## ilmenite-type NiTiO₃, Mg_Ti center, 1 in 8
DFT-r2SCAN results
computed widest gap in the density of states around E_F: 1.378 eV
computed HOMO-LUMO energy gap ΔE_HL: 0.000 eV

## CsLuTe2 (space group R-3m), (11-20) surface, 8.8 Å film
DFT (LDA) results
computed E_g: 1.69 eV

## O4 Ti1 V1 (space group I4₁md, #109), (110) face, 11.4 Å film
DFT-PBEsol results
average DOS within approximately ±0.2 eV of the Fermi level: 0.203 states/eV per atom
spin polarization near E_F: 94.38 %
largest atomic spin magnetic moment: 1.137 μ_B

## PbFCl-type DyOCl
DFT-HSE06 results
largest atomic spin magnetic moment: 4.926 μ_B
experimental value: ordered moment = 10.1 μB (tetragonal PbFCl-type, for Dy, 3.5 K, powder neutron diffraction)

## ordered Ba₀.₅Sr₀.₅NiZnGe₂ (space group C222, #21)
DFT (LDA) results
average DOS within approximately ±0.4 eV of the Fermi level: 0.484 states/eV per atom
excess enthalpy over a mechanical mixture of I4̄m2 SrNiZnGe₂ and I4̄m2 BaNiZnGe₂: 5.734 meV/atom

## Nb2TiC3 (space group C2/m)
SevenNet-l3i5 (machine-learned potential) results
ΔH_f: -0.68 eV per atom

## As1 Au1 K2 S4 (space group P2₁/m, #11), V_K× center (6-fold site), 32-atom cell
DFT-HSE06 results
computed widest gap in the density of states around E_F: 1.852 eV
computed HOMO-LUMO energy gap ΔE_HL: 0.000 eV

## HfCrAl4 (space group Pmma), (001) surface, 19.7 Å film
DFT-HSE06 results
computed E_g: 0.00 eV